Computed values

## monoclinic Pb5CdTe6 [#12], +1% axial strain in the [100] direction
PBEsol results
elastic strain energy: 0.476 meV per atom
uniaxial stress (tension positive): 0.459 GPa

## hexagonal IrRhAl6 [#187]
PET-OMAD-S (machine-learned potential) results
C44: 35.97 GPa
VRH Poisson's ratio: 0.368
polycrystalline longitudinal sound velocity: 5.711 km s⁻¹
vt (polycrystal): 2.609 km s⁻¹
θD from the mean sound velocity: 361.0 K

## Ga2PSb [P-4m2], on the lattice of In2PSb
PBE results
remark: doubtful
C44: 24.78 GPa
VRH Poisson's ratio: 0.012
polycrystalline longitudinal sound velocity: 3.487 km s⁻¹
vt (polycrystal): 2.451 km s⁻¹
θD from the mean sound velocity: 251.4 K

## tetragonal Ag2Se (silver(I) selenide) [#139], under biaxial strain of +1% in the (001) plane
PBE results
calculated band gap: 0.0 eV
observed: unstrained Ag2Se (P212121): band gap = 0.2 eV (polycrystal)

## rhombohedral CuPb4Se4S4 [#160], under biaxial strain of -1.2% in the (0001) plane
PBE results
mean atomic volume: 27 Å3/atom

## tetragonal Sr5Hg4Al [#123]
PBEsol results
enthalpy of formation: -0.5 eV per atom

## rhombohedral Sb2STe2 [#160]
PBE+D3(BJ) results
mean atomic volume: 28 Å3/atom

## Gd2Eu3Al5 [Pmmn]
PBE+U results
lattice parameter a: 5.761 Å
cell parameter along the b axis: 9.392 Å
cell length c: 9.824 Å

## monoclinic ZrGeSiO6 [#3]
SevenNet-l3i5 (machine-learned potential) results
mean atomic volume: 19 Å3/atom

## Sr2SnFeO6 [Fm-3m]
HSE06 results
calculated band gap: 0.0 eV

## orthorhombic InSnBr3 [#62]
PBEsol results
mass per unit volume: 4.974 g cm⁻³
average distance from each atom to its closest neighbor: 2.940 Å
lattice parameter a: 9.144 Å
cell parameter along the b axis: 4.375 Å
cell length c: 15.79 Å
average nearest-neighbor distance at the 6-coordinate Sn site: 2.978 Å

## YScAlN3 [P3m1], +1.2% uniaxial strain along [1-100]
LDA results
remark: without LO-TO splitting
highest phonon wavenumber at q = 0 (without LO–TO splitting): 668 cm⁻¹